First-principles data

Task: estimate the N12-SX result for AgLaZn<sub>2</sub> (Fm-3m, cubic).
Answer: theoretical E<sub>gap</sub> 0.0 eV

Q: What does rev-vdW-DF2+U give for Bi<sub>2</sub>O<sub>6</sub>ScTi (R3, rhombohedral) (in the unit cell of TiBi<sub>2</sub>FeO<sub>6</sub>) (remark: doubtful: a missing or small moment may come from starting with too little spin, or none)?
A: The theoretical E<sub>gap</sub> is 0.0 eV.

Task: estimate the GGA-PBEsol result for MoSi<sub>4</sub>Ta<sub>2</sub>Ti (Pmm2, orthorhombic).
Answer: theoretical E<sub>gap</sub> 0.0 eV

Q: What does HSE give for GeH4 (Pmma)?
A: The theoretical E<sub>gap</sub> is 0.0 eV.

Q: What does DD-RSH-CAM give for α-cristobalite GeO2 (P41212)?
A: The theoretical E<sub>gap</sub> is 8.3 eV.
In experiments on GeO2 (rutile, P42/mnm), the band gap is 4.6 eV (single crystal, spectroscopic ellipsometry).

Task: estimate the evGW@r2SCAN result for O<sub>5</sub>SnW (C2, monoclinic) (+3% axial strain in the [010] direction) (remark: doubtful: the k-points may have missed a band edge, or a crossing of bands).
Answer: theoretical E<sub>gap</sub> 4.7 eV

Task: estimate the HISS result for Nb<sub>6</sub>NiW<sub>5</sub> (Immm, orthorhombic).
Answer: theoretical E<sub>gap</sub> 0.0 eV

Task: estimate the vdW-DF-C09 result for IrNi<sub>2</sub>Sc<sub>4</sub>Zn (R-3m, rhombohedral).
Answer: theoretical E<sub>gap</sub> 0.0 eV

Task: estimate the r²SCAN result for GeSnV (P3<sub>1</sub>12, trigonal).
Answer: theoretical E<sub>gap</sub> 0.0 eV

Q: What does LAK give for thallium(I) astatide (TlAt) (Fm-3m, cubic)?
A: The theoretical E<sub>gap</sub> is 2.1 eV.

Task: estimate the MN15 result for KTlC2O6 (R-3).
Answer: theoretical E<sub>gap</sub> 5.5 eV

Q: What does HSE give for CoIn<sub>2</sub> (Fddd, orthorhombic) (-0.75% axial strain in the [001] direction)?
A: The theoretical E<sub>gap</sub> is 0.0 eV.